Calculated properties

| crystal | symmetry | system | method | remark | result | observed |
|---|---|---|---|---|---|---|
| MoPtS$_{6}$Sn | P312 | nanosheet, 3L | HLE17 | doubtful: the gap is so narrow that the bands may be crossed or inverted | calculated smallest valence-to-conduction band gap at the same k-point 0.214 eV | - |
| AsHgSb | P3m1 | (11-20)-oriented surface, film thickness 9.9 Å | HSE06 | - | calculated smallest valence-to-conduction band gap at the same k-point 0.748 eV | - |
| KLiO$_{2}$Zn | C2/m | (110)-oriented surface, film thickness 9.4 Å | r²SCAN | - | calculated smallest valence-to-conduction band gap at the same k-point 2.205 eV | - |
| Mg$_{2}$N$_{2}$Zn | C2/m | (100)-oriented surface, film thickness 18.5 Å | HSE06 | - | calculated smallest valence-to-conduction band gap at the same k-point 1.765 eV | - |
| InNOZn | Pmc2$_{1}$ | (010)-oriented surface, film thickness 11.6 Å | HISS+SOC | - | calculated smallest valence-to-conduction band gap at the same k-point 1.905 eV | - |
| Al$_{3}$As$_{2}$P | Cmc2$_{1}$ | - | r²SCAN | - | calculated smallest valence-to-conduction band gap at the same k-point 2.493 eV | - |
| CsK2Sb | Fm-3m | - | HSEsol | - | calculated smallest valence-to-conduction band gap at the same k-point 1.434 eV | band gap = 1.0 eV (cubic, p-type photocathode) |
| CsTlTeSe2 | C2/m | (010) surface, 10.7 Å film | r²SCAN | - | calculated smallest valence-to-conduction band gap at the same k-point 1.160 eV | - |
| As$_{4}$Ga$_{4}$InP | Imm2 | (100)-oriented surface, film thickness 8.1 Å | HSE06 | - | calculated smallest valence-to-conduction band gap at the same k-point 1.836 eV | - |
| FO$_{7}$Ta$_{3}$ | Cmmm | (010)-oriented surface, film thickness 10.7 Å | HISS | - | calculated smallest valence-to-conduction band gap at the same k-point 4.879 eV | - |
| HfO$_{6}$ScTa | P4$_{2}$nm | (100)-oriented surface, film thickness 4.8 Å | r²SCAN | - | calculated smallest valence-to-conduction band gap at the same k-point 4.573 eV | - |
| InGaPSb | Pmm2 | (100) surface, 10.5 Å film | sX-LDA | - | calculated smallest valence-to-conduction band gap at the same k-point 0.757 eV | - |
| Rb2HfCl6 | - | (10-11) film, about 12 Å thick ({111} on the underlying cubic axes), with K for the outermost Rb | HSE06 | doubtful: the cells may differ in a second way, such as a distortion that only some of them made, so their differences needn't come from the stated change | calculated smallest valence-to-conduction band gap at the same k-point 5.710 eV | - |
| AgInSeTe | Cc | (010)-oriented surface, film thickness 4.4 Å | TASK | - | calculated smallest valence-to-conduction band gap at the same k-point 2.570 eV | - |
| Li2RaSiS4 | I-42m | (100) surface, 13.2 Å film | HSE06 | - | calculated smallest valence-to-conduction band gap at the same k-point 3.775 eV | - |
| BaH$_{4}$Mg | Cmcm | - | PBEsol+D3(BJ) | - | calculated smallest valence-to-conduction band gap at the same k-point 2.376 eV | - |
| As$_{2}$BaCdSr | Cmc2$_{1}$ | (110)-oriented surface, film thickness 8.7 Å | MS-PBEl | - | calculated smallest valence-to-conduction band gap at the same k-point 0.993 eV | - |
| N$_{4}$Zr$_{3}$ | R-3m | (11-20)-oriented surface, film thickness 5.1 Å | HISS | - | calculated smallest valence-to-conduction band gap at the same k-point 1.946 eV | bulk N4Zr3 (cubic (c-N4Zr3), I-43d): band gap = 1.6 eV |
| In3Al2N2P3 | Imm2 | (100) surface, 7.5 Å film | vdW-DF2 | - | calculated smallest valence-to-conduction band gap at the same k-point 0.571 eV | - |
| AlGeTe$_{3}$ | P-31m | - | HISS | - | calculated smallest valence-to-conduction band gap at the same k-point 2.030 eV; hole conductivity effective mass (directional harmonic mean) 0.324 m_e | - |
| TlInF3 | C2/m | (110) surface, 8.4 Å film | r2SCAN+SOC | - | calculated smallest valence-to-conduction band gap at the same k-point 3.158 eV | - |
| Se$_{4}$SnZr | Imm2 | nanosheet, 2L | r2SCAN+rVV10 | - | calculated smallest valence-to-conduction band gap at the same k-point 0.564 eV | - |
| CsCu5Se3 | Pmma | (100) surface, 14.9 Å film | HSE06 | - | calculated smallest valence-to-conduction band gap at the same k-point 0.797 eV | bulk CsCu5Se3 (Pmma): band gap = 1.4 eV (optical absorption) |
| AgAsIn$_{2}$Se$_{2}$ | I-4m2 | - | r²SCAN | doubtful: the gap is so narrow that the bands may be crossed or inverted | calculated smallest valence-to-conduction band gap at the same k-point 0.056 eV | - |
| Cs$_{3}$F$_{6}$Ir | C2/m | (010)-oriented surface, film thickness 12.8 Å | HSEsol+SOC | - | calculated smallest valence-to-conduction band gap at the same k-point 3.095 eV | - |
| CsSe$_{4}$TlY$_{2}$ | P-6m2 | (11-20)-oriented surface, film thickness 4.1 Å | HSE06 | - | calculated smallest valence-to-conduction band gap at the same k-point 3.316 eV | - |
| Hf$_{2}$La$_{2}$O$_{5}$Se$_{2}$ | I4/mmm | (101)-oriented surface, film thickness 12.0 Å | PBEsol | - | calculated smallest valence-to-conduction band gap at the same k-point 1.663 eV | - |
| TlHfS2F | P21/m | (010) surface, 5.5 Å film | PBEsol | - | calculated smallest valence-to-conduction band gap at the same k-point 1.017 eV | - |
| RaF2 | Fm-3m | (111) surface, 11.0 Å film | mBEEF | - | calculated smallest valence-to-conduction band gap at the same k-point 6.327 eV | - |
| MgNaO$_{2}$Rb | - | (001)-oriented film, slab thickness of about 9 Å, indexed in the ordered cell, Rb atoms nearest the surface replaced with K | HSEsol+SOC | - | calculated smallest valence-to-conduction band gap at the same k-point 3.064 eV | - |
| Al$_{2}$GaTe$_{3}$ | C2/m | - | rVV10 | - | calculated smallest valence-to-conduction band gap at the same k-point 0.955 eV | - |
| GeI$_{4}$Pb | C2/m | nanosheet, 2L | HISS+SOC | - | calculated smallest valence-to-conduction band gap at the same k-point 2.692 eV | - |